DFT results

- Ho$_4$In$_2$O$_9$ (space group Cmc2$_1$, #36): HSE06 (remark: 4f levels left out) calculated VBM–CBM gap 3.9 eV
- AgHg$_3$Ti$_3$NbO$_{12}$ (space group R3, #146): r2SCANh calculated VBM–CBM gap 3.0 eV
- BaAcGaTiO6 (space group F-43m): r2SCANh calculated VBM–CBM gap 4.4 eV
- BiSb$_3$Te$_6$ (space group R$\bar{3}$m, #166): HSE06 calculated VBM–CBM gap 0.5 eV [lab value: BiSb3Te6 (alloy, R-3m): band gap = 0.17 eV (FTIR absorption edge)]
- BeZn$_2$GeP$_2$Se$_2$ (space group P$\bar{4}$m2, #115): r2SCAN calculated VBM–CBM gap 1.2 eV
- B$_2$OS$_2$ (space group R$\bar{3}$m, #166): rev-vdW-DF2 calculated VBM–CBM gap 3.0 eV
- La$_3$O$_3$(BO$_3$) (space group P$\bar{3}$, #147): HSE06 calculated VBM–CBM gap 4.2 eV
- CaMnO$_3$ (space group Cmcm, #63): r2SCAN+U calculated VBM–CBM gap 1.5 eV [lab value: CaMnO3 (Pnma): band gap = 1.55 eV (onset of optical conductivity)]